Simulation summary

When cubic Ti2C is calculated with SevenNet-0 (machine-learned potential), the volume per atom is 13.4 Å³ per atom.
We ran CHGNet 0.3.0+D3(BJ) (machine-learned potential) on PbSiC2 (R3m) (-1% biaxial strain in the (0001) plane) and found that its volume per atom is 13.6 Å³ per atom.
When Cs4SeS4 (P-43m) (biaxially strained by +1.5% in the (111) plane) is calculated with PBEsol, the volume per atom is 37.3 Å³ per atom.
When AuCuO2 (R-3m) is calculated with MACE-MPA-0 (machine-learned potential), the volume per atom is 14.6 Å³ per atom.
We ran PBEsol on Co2AgCu3 (Pm) and found that its volume per atom is 12.0 Å³ per atom.
In the lab, unstrained NiTiO3 (R-3) shows a volume of 10.08 Å³/atom (diffraction). When ilmenite NiTiO3 (R-3) (biaxially strained by -1.2% in the (0001) plane) is calculated with PET-OMat-S (machine-learned potential), the volume per atom is 10.2 Å³ per atom.
Measurements on InS (Pnnm) find a volume of 23.29 Å³/atom (diffraction). We ran rev-vdW-DF2 on InS (P6_3/mmc) and found that its volume per atom is 27.0 Å³ per atom.
We ran PET-OMat-S (machine-learned potential) on ordered Ta0.5Nb0.5C (P-6m2) and found that its volume per atom is 11.3 Å³ per atom.
When MgFe3Hg3O8 (C2/m) is calculated with PBE+U, the volume per atom is 12.6 Å³ per atom.
When TiMoN2 (R-3m) (pressurized to 3 GPa) is calculated with PBE, the volume per atom is 9.8 Å³ per atom.
We ran r2SCAN on ScTlSe2 (R-3m) (-1.2% uniaxial strain along [0001]) and found that its volume per atom is 26.1 Å³ per atom.
We ran r2SCAN+D3(BJ) on ordered NbSe0.5Te1.5 (P3m1) and found that its volume per atom is 26.0 Å³ per atom.
When Be3Cu (C2/m) (-3% biaxial strain in the (010) plane) is calculated with PET-OMat-S (machine-learned potential), the volume per atom is 8.7 Å³ per atom.
When TaVSiGe (Pmm2) is calculated with SevenNet-l3i5 (machine-learned potential) (remark: doubtful: it relaxed to a cell whose proportions differ from the given one's by over 8%), the volume per atom is 15.6 Å³ per atom.
Experimentally, unstrained LiBaB3S6 (Cc) has a volume of 22.00 Å³/atom (diffraction). When LiBaB3S6 (Cc) (biaxially strained by +3% in the (001) plane) is calculated with PBE, the volume per atom is 23.8 Å³ per atom.
When Sn2CO6 (C222) is calculated with PBEsol, the volume per atom is 16.4 Å³ per atom.
Experiment gives unstrained K2Te3 (Pnma) a volume of 38.32 Å³/atom (diffraction). When K2Te3 (Pnma) (biaxially strained by +1.5% in the (001) plane) is calculated with PBE, the volume per atom is 40.1 Å³ per atom.
We ran rev-vdW-DF2 on ordered Ge0.25Sn0.75O2 (Cmmm) and found that its volume per atom is 12.0 Å³ per atom.
We ran WC on ordered Na0.5Li0.5S (P6_3/mmc) (biaxially strained by +3% in the (0001) plane) and found that its volume per atom is 20.3 Å³ per atom.
When WSTe (P-6m2) (biaxially strained by -2.4% in the (0001) plane) is calculated with PBE+D3(BJ), the volume per atom is 19.7 Å³ per atom.
When Cu3Sn (Pmmn) is measured, the volume is 14.05 Å³/atom (diffraction). We ran PBEsol on Cu3Ti-type Cu3Sn and found that its volume per atom is 13.9 Å³ per atom.
We ran rev-vdW-DF2 on GeGaSbS4 (R3m) and found that its volume per atom is 21.4 Å³ per atom.
When RuCo2Si6 (P-3m1) is calculated with MACE-MPA-0 (machine-learned potential), the volume per atom is 13.7 Å³ per atom.
Experiment gives Sc2O3 (Ia-3) a volume of 11.89 Å³/atom (296 K, diffraction). We ran PBE on Sc2O3 (R-3c) and found that its volume per atom is 11.9 Å³ per atom.
When PbZrO2Se (P4/mmm) is calculated with MACE-MPA-0 (machine-learned potential), the volume per atom is 19.8 Å³ per atom.
We ran PBEsol on Ta3W2Pt5 (P4/mmm) (-2.25% biaxial strain in the (001) plane) and found that its volume per atom is 15.1 Å³ per atom.
We ran LDA on SnHgSeTe (Pm) and found that its volume per atom is 26.6 Å³ per atom.
We ran PBE on MgSiSb2 (Pna2_1) and found that its volume per atom is 31.4 Å³ per atom.
When Sr2ZrSnO6 (Pmm2) is calculated with PBEsol, the volume per atom is 13.8 Å³ per atom.
We ran PBE on AgPt (P-6m2) and found that its volume per atom is 16.5 Å³ per atom.
We ran SevenNet-l3i5 (machine-learned potential) on CoNi3Si8 (P4/mmm) and found that its volume per atom is 13.2 Å³ per atom.
In the lab, unstrained Ca2RuO4 (Pbca) shows a volume of 12.69 Å³/atom (diffraction). When Ca2RuO4 (Cmce) (biaxially strained by +2% in the (001) plane) is calculated with PET-OMat-S (machine-learned potential), the volume per atom is 12.9 Å³ per atom.